In experiments on ICl (P21/c), the volume is 35.72 Å³/atom (diffraction). MS2 gives ICl [P2$_{1}$/c] (remark: it relaxed far from the starting structure) a volume per atom of 39.7 A^3/atom. Measurements on V2O5 (Pmmn) find a volume of 12.80 Å³/atom (292 K, diffraction). PBE predicts that α-V2O5 [Pmmn] has a volume per atom of 14.4 A^3/atom. In the lab, ScAg (Pm-3m) shows a volume of 19.86 Å³/atom (diffraction). rVV10 predicts that B2 ScAg [Pm-3m] has a volume per atom of 20.4 A^3/atom. When HoPt3 (Pm-3m) is measured, the volume is 16.78 Å³/atom (diffraction). r2SCAN+D3 predicts that HoPt$_{3}$ [Pm-3m] has a volume per atom of 16.7 A^3/atom. Measurements on Ni2TiSn (Fm-3m) find a volume of 14.11 Å³/atom (diffraction). PBE gives full-Heusler Ni$_{2}$TiSn a volume per atom of 14.4 A^3/atom. When BiSCl (Pnma) is measured, the volume is 25.79 Å³/atom (diffraction). PBEsol predicts that demicheleite-(Cl) (BiSCl) [Pnma] has a volume per atom of 25.5 A^3/atom. When Cu3N (Pm-3m) is measured, the volume is 13.87 Å³/atom (diffraction). r2SCAN+rVV10 gives Cu3N [Pm-3m] a volume per atom of 13.4 A^3/atom. Measurements on HgF2 (Fm-3m) find a volume of 14.17 Å³/atom (diffraction). optB88-vdW predicts that cubic HgF$_{2}$ has a volume per atom of 14.7 A^3/atom.